According to DFT-r2SCAN, a neutral W-on-Ta antisite defect (site 1 of 2) in a sheet of Ta₂WMo₂S₁₀ (30-atom supercell) has a workfunction of 5.97 eV.
At the DFT-r2SCAN level, the (11-20) surface of Mn2IrN (P-6m2) (9.2 Å film) (remark: doubtful: the cells may be in different spin or electronic states, so their differences needn't come from the stated change) shows a workfunction of 4.28 eV.
At the DFT-r2SCAN level, the orthorhombic Sc₅Bi(100) surface (Cmmm) (film 4.5 angstroms in thickness) shows a workfunction of 3.30 eV.
At the DFT-r2SCAN level, a sheet of WReSe2S2 (remark: doubtful) shows a workfunction of 4.27 eV.
At the GAM level, a sheet of PtTe2 (C2/m) (2 layers) shows a workfunction of 4.29 eV. When PtTe2 (1T, P-3m1) is measured, the work function is 4.65 eV (single crystal, (001) face, ultraviolet photoelectron spectroscopy).
At the DFT (LDA) level, a (010) film of AuAg4Sn (about 9 Å thick (on the ordered crystal's own axes), with Sb for the outermost Sn) shows a workfunction of 4.76 eV.
According to r2SCAN+D3(BJ)-ATM, the tetragonal MgSc₃Ru₂(110) surface (P4/mmm) (film 9.1 angstroms in thickness) has a workfunction of 3.89 eV.
According to r2SCAN+SOC, the tetragonal TiVW(100) surface (P4/nmm) (film 9.3 angstroms in thickness) has a workfunction of 3.82 eV.